formula; space group; case; method; remark; formation energy [eV per atom]; measured
Cl3F3LuY; Fmm2; -; PET-MAD-S 1.6 (machine-learned potential); -; -3.47; -
Cd2SnO4; Pbam; -; WC; doubtful: it includes the strain energy of another functional's geometry; -1.39; -
AgAl3; P4/nmm; -; PET-OMAD-S (machine-learned potential); -; -0.03; -
AuCu8Ni2; C2/m; -; r2SCAN; -; 0.02; -
BiCu2Sc2; P4/mbm; -; MACE-MPA-0 (machine-learned potential); -; -0.37; -
Ge4MoTi; F222; -; r2SCAN+SOC; doubtful: it includes the strain energy of another functional's geometry; -0.21; -
AlAs2In2Sb; Cm; -; HSE06; doubtful: it includes the strain energy of another functional's geometry; -0.36; -
PtPd2Te3Se3; R3; sheet, 1 layer; r2SCAN+D3(BJ); -; -0.19; -
magnesium orthogermanate; Fddd; -; PBEsol; -; -2.29; -
S5SeTa2W; Cm; freestanding sheet, 1-layer; r2SCAN+rVV10; -; -1.04; -
CaN6; Fddd; -; PET-OMAD-S (machine-learned potential); -; -0.30; formation enthalpy = 46.15 kJ/mol (thermochemical measurement)
Mg4Se4SnTe; Cm; -; PET-OMat-S (machine-learned potential); -; -0.95; -
zircon-type scandium arsenate; I4_1/amd; -; PBEsol; -; -2.27; -
Ba3GeO9Si2; R-3m; -; SCAN+rVV10; -; -2.89; -
Rb4CdP2; R-3m; -; PBEsol; -; -0.31; -
Pd13Te3; Fd-3m; -; r2SCAN-L; doubtful: it includes the strain energy of another functional's geometry; -0.18; -